{"formula": "LaPS", "sg": "Pnma", "case": "phosphorus-site silicon (SiP), 12.5% Si substitution", "xc": "LDA", "remark": "doubtful", "total spin moment per cell [μB]": 0.250, "largest on-site spin moment [μB]": 0.032}
{"formula": "ZnHg₂Se₃(112̄0)", "sg": "P3m1", "case": "10.5 Å thick film", "xc": "TASK", "E_vac − E_VBM [eV]": 5.65}
{"formula": "ordered Sc₀.₁₂₅In₀.₁₂₅Al₀.₇₅N", "sg": "C2/m", "case": "neutral nitrogen self-interstitial (Nᵢ), supercell of 32 atoms", "xc": "HSE", "calculated width of the largest electronic gap close to EF [eV]": 1.002, "calculated energy gap between occupied and unoccupied states [eV]": 0.000}
{"formula": "Ga₁₂FeY₄", "sg": "Im3̄m", "xc": "PBEsol+DMFT", "largest lasting magnetic moment of any d shell in the paramagnetic regime [μB]": 1.115, "max. d-shell μ_inst [μB]": 1.988}
{"formula": "ZnTi₂N(101̄0)", "sg": "P6₃/mmc", "case": "12.9 Å thick film", "xc": "r²SCAN", "mean NN distance [Å]": 2.195, "film thickness (nucleus to nucleus) [Å]": 11.40, "shortest interatomic distance [Å]": 2.027}
{"formula": "Sr₂Ba₂LiB₃N₆", "sg": "Fmmm", "xc": "TPSS", "remark": "doubtful: it includes the strain energy of another functional's geometry", "energy of mixing ΔE_mix (reference states: LiSr₄B₃N₆ and LiBa₄B₃N₆, both in space group Im3̄m) [meV per atom]": -1.546}
{"formula": "Cs2HgF4", "sg": "I4/mmm", "case": "(001) surface, 21.4 Å film", "xc": "r2SCAN-L", "remark": "doubtful: it includes the strain energy of another functional's geometry", "E_surf [J/m^2]": 0.16}
{"formula": "ordered PdTe₁.₅Se₀.₅", "sg": "P2₁", "case": "neutral palladium vacancy (VPd) (next to 2 Se and 4 Te), vs. pure elements, 24 atoms/cell", "xc": "r2SCAN+rVV10", "remark": "doubtful", "ΔEf [eV]": 0.93}
{"formula": "europium hydride chloride", "sg": "P4/nmm", "case": "europium-site lanthanum (LaEu), 1/8 substitution", "xc": "GGA-PBEsol", "remark": "doubtful", "total spin moment per cell [μB]": 49.11, "largest on-site spin moment [μB]": 6.635}
{"formula": "FeLa₃C₃", "sg": "Cmcm", "xc": "PET-OMat-S (machine-learned potential)", "average volume per atom [Å³ per atom]": 18.5}
{"formula": "ordered W₀.₇₅Mo₀.₂₅C(1 0 0)", "sg": "Imm2", "case": "5.8 Å thick film", "xc": "r2SCAN+SOC", "vacuum work function [eV]": 4.59}
{"formula": "FePdNi4", "sg": "C2/m", "case": "(100) surface, 15.1 Å film", "xc": "optPBE-vdW", "DOS near EF (about ±0.2 eV) [states/eV per atom]": 1.038, "spin polarization near the Fermi level [%]": -68.89, "largest on-site spin moment [μB]": 2.798}
{"formula": "YSiTe₃", "case": "neutral silicon-on-tellurium antisite (SiTe) in a sheet, supercell of 40 atoms", "xc": "GGA-PBEsol", "total spin moment per cell [μB]": 2, "largest on-site spin moment [μB]": 0.494}
{"formula": "Y2IrIn", "sg": "P4/mmm", "case": "(110) surface, 7.3 Å film", "xc": "GGA-PBEsol", "vacuum work function [eV]": 3.61}
{"formula": "Ta", "sg": "Im-3m", "case": "(311) surface, 5.4 Å film", "xc": "HSE12s", "remark": "doubtful: it includes the strain energy of another functional's geometry", "E_surf [J/m^2]": 3.09, "observed": "Ta (Im-3m): mean surface energy 2.5 J/m² (solid-vapor, at the melting point)"}
{"formula": "In₃Hf₅", "sg": "Cmmm", "case": "neutral hafnium vacancy (VHf) (site 3 of 3), 32-atom cell, Hf-rich growth conditions", "xc": "GGA-PBEsol", "ΔEf [eV]": 1.90}
{"formula": "PdNa₂O₃", "sg": "C2/m", "case": "sodium-site lithium (LiNa) (site 2 of 3), 1/12 substitution", "xc": "GGA-PBEsol", "ΔE_sub [eV]": -0.92}
{"formula": "TiNb2Mo", "sg": "Fm-3m", "case": "(110) surface, 6.8 Å film", "xc": "optB88-vdW", "DOS near EF (about ±0.2 eV) [states/eV per atom]": 1.456}
{"formula": "Ti₂HfN₂", "sg": "Immm", "xc": "MACE-MPA-0 (machine-learned potential)", "average volume per atom [Å³ per atom]": 12.5}
{"formula": "TlCdSbBr6", "sg": "P312", "case": "neutral Br interstitial, 27-atom cell", "xc": "BLYP", "calculated width of the largest electronic gap close to EF [eV]": 2.556, "calculated energy gap between occupied and unoccupied states [eV]": 0.000}
{"formula": "AlRh₅Sc₂B₂", "sg": "P4/mbm", "case": "neutral rhodium-on-aluminum antisite (RhAl), vs. pure elements, 40 atoms/cell", "xc": "optB88-vdW", "remark": "doubtful: it includes the strain energy of another functional's geometry", "ΔEf [eV]": 3.16}
{"formula": "CrB-type scandium monosilicide", "sg": "Cmcm", "case": "scandium-site tungsten (WSc), 1/14 substitution", "xc": "MS-PBEl", "remark": "doubtful: it includes the strain energy of another functional's geometry", "ΔE_sub [eV]": 2.26}
{"formula": "NaFeGe2O6", "sg": "C2/c", "xc": "HSE", "remark": "not the ground state", "calculated width of the largest electronic gap close to EF [eV]": 3.923, "calculated energy gap between occupied and unoccupied states [eV]": 3.923, "largest on-site spin moment [μB]": 4.162, "observed": "ordered moment 4.09 μB (for Fe, at 2.5 K, by neutron diffraction)"}
{"formula": "Nb7Mo", "sg": "P4/mmm", "case": "neutral Nb vacancy (site 4 of 4), 32-atom cell", "xc": "HSEsol", "DOS near EF (about ±0.4 eV) [states/eV per atom]": 1.065}
{"formula": "Hf4RhZn", "sg": "P4/mmm", "xc": "r²SCAN", "DOS near EF (about ±0.4 eV) [states/eV per atom]": 0.599}
{"formula": "InMnTi₂(1 1 0)", "sg": "P4/mmm", "case": "8.5 Å thick film", "xc": "r2SCAN+rVV10", "DOS near EF (about ±0.2 eV) [states/eV per atom]": 0.627}
{"formula": "PtZn2Al", "sg": "P63/mmc", "case": "neutral Al vacancy, 32-atom cell", "xc": "HISS", "DOS near EF (about ±0.4 eV) [states/eV per atom]": 0.216}
{"formula": "Zn₈Ta(1 0 0)", "sg": "I4/mmm", "case": "16.3 Å thick film", "xc": "MS-B86bl", "calculated energy gap [eV]": 0.00}
{"formula": "MgZr2As2", "sg": "P4/mbm", "case": "Sc substituting for Zr, 1 in 12", "xc": "r2SCAN+SOC", "DOS near EF (about ±0.4 eV) [states/eV per atom]": 0.440}
{"formula": "AuAgN₂O₆", "sg": "P2", "xc": "LDA", "remark": "doubtful", "hole effective mass (harmonic mean over directions) [m_e]": 2.174}
{"formula": "MoTe2", "sg": "P-6m2", "case": "sheet, 2 layers", "xc": "HISS", "calculated energy gap [eV]": 1.47, "observed": "MoTe2 (phase not stated): optical gap 1.1 eV (monolayer, direct gap)"}
{"formula": "AgPd₉Mn₂", "sg": "P4/mmm", "case": "neutral manganese vacancy (VMn), supercell of 48 atoms", "xc": "r²SCAN", "average displacement of first-nearest-neighbor atoms away from the defect site [Å]": -0.026, "greatest distance moved by any host atom [Å]": 0.033}